Computed values

rock-salt SnTe [Fm-3m] | DFT (r2SCAN) | volume: 32.2 Å³ per atom [experiment: volume = 31.45 Å³/atom (diffraction)]
Ni3Co [Cmmm], under biaxial strain of +1% in the (001) plane | MEAM (force field) | volume: 11.1 Å³ per atom